## ordered Ta0.5Nb0.5WS4 (space group #1), -3% biaxial strain in the (100) plane
PBE+D3(BJ) results
remark: doubtful: it relaxed to a cell whose proportions differ from the given one's by over 8%
calculated band gap Eg: 0.00 eV

## ordered AsSbSe0.5Te2.5 (space group #6), +1% biaxial strain in the (001) plane
HSE06@PBE results
remark: doubtful: the step to a band edge, which was taken from another method's bands, may not hold here
calculated band gap Eg: 0.27 eV

## BaCl2 (space group Pnma), -0.75% biaxial strain in the (100) plane
HSE06 hybrid DFT results
calculated band gap Eg: 6.22 eV

## Ta2TiMoS8 (space group Pmm2), +1% biaxial strain in the (010) plane, other dimensions held
r2SCAN+D3(BJ) results
calculated band gap Eg: 0.00 eV

## B1 TlCl
HSE06@PBE results
calculated band gap Eg: 2.88 eV
experiment: TlCl (cubic, Pm-3m): band gap = 3.2 eV

## Zn6SSe3Te2 (space group #156), at 3 GPa
LDA (VWN) results
calculated band gap Eg: 0.23 eV

## MgBr2 (space group R-3m), on the lattice of MgCl2
HSE06@PBE results
calculated band gap Eg: 5.96 eV
experiment: unstrained MgBr2 (P-3m1): band gap = 8.2 eV

## Ag4AsF (space group #166), at 5 GPa
PW91 results
calculated band gap Eg: 0.00 eV

## LiZnP (space group #216), +1% uniaxial strain along [001], other dimensions held
HSE06@PBE results
calculated band gap Eg: 1.90 eV
experiment: unstrained LiZnP (half-Heusler, F-43m): band gap = 2.04 eV

## ordered W0.5Mo0.5S1.25Se0.75 (space group #6)
HSE06@PBE results
calculated band gap Eg: 1.24 eV

## ZrPtS2Se2, 2D slab, +0.8% biaxial strain in its plane
DFT (PBEsol) results
calculated band gap Eg: 0.69 eV

## perovskite-type YRh3B, +4.5% biaxial strain in the (110) plane
DFT (PBEsol) results
calculated band gap Eg: 0.00 eV
experiment: unstrained YRh3B (Pm-3m): band gap = 0 eV (a metal, no gap)

## SnSi2O6 (space group #21)
HSE06@PBE results
calculated band gap Eg: 5.15 eV

## BIBO (BiB3O6)
r2SCAN meta-GGA results
calculated band gap Eg: 4.42 eV
experiment: band gap = 4.55 eV (single crystal)

## TlCaBr3 (space group Pm-3m)
GW (G₀W₀@LDA) results
calculated band gap Eg: 5.06 eV

## MgZn2S2Se (space group #156), at 4 GPa
GW (G₀W₀@PBE) results
calculated band gap Eg: 2.86 eV

## rutile-type SiO2
HSE06@PBE results
calculated band gap Eg: 7.51 eV
experiment: optical gap = 8.75 eV (single crystal, 290 K, optical absorption threshold)

## LiCd5O3F5 (space group #160)
DFT-LDA results
calculated band gap Eg: 0.73 eV

## CaAl2 (space group #139)
AM05 results
calculated band gap Eg: 0.00 eV

## InScSi2O7 (space group #5)
PW91 results
calculated band gap Eg: 3.71 eV

## MoPb2 (space group #181), -1.5% uniaxial strain along [1-100]
DFT-LDA results
calculated band gap Eg: 0.00 eV

## Mn2CoCuSb2 (space group #160)
DFT-LDA results
calculated band gap Eg: 0.00 eV

## ordered Sr0.25Ca0.75Si2 (space group #21), -3.6% uniaxial strain along [010], other dimensions held
r2SCAN meta-GGA results
calculated band gap Eg: 0.00 eV

## TaAgCo2 (space group #123)
r2SCAN meta-GGA results
calculated band gap Eg: 0.00 eV

## MoReSe4 (space group #8), -3.6% uniaxial strain along [100]
SCAN results
calculated band gap Eg: 0.00 eV

## GaSbP6 (space group #160)
MS2 results
calculated band gap Eg: 0.00 eV

## hexagonal CdTe
r2SCAN meta-GGA results
calculated band gap Eg: 1.23 eV
experiment: CdTe (P63mc): band gap = 1.47 eV (film, UV-Vis absorption)

## pyrophanite (MnTiO3), -4.5% biaxial strain in the (0001) plane
HSE06 hybrid DFT results
calculated band gap Eg: 2.67 eV

## Ag2PbO2 (space group #15)
rSCAN results
calculated band gap Eg: 1.62 eV

## KYIn2Bi2 (space group #25), at 3 GPa
DFT (PBE) results
calculated band gap Eg: 0.00 eV

## NaLiNb2O6 (space group R3)
DFT (PBEsol) results
calculated band gap Eg: 3.21 eV

## ordered AlSb0.25P0.25As0.5 (space group #6), -2% biaxial strain in the (001) plane
HSE06@PBE results
calculated band gap Eg: 0.99 eV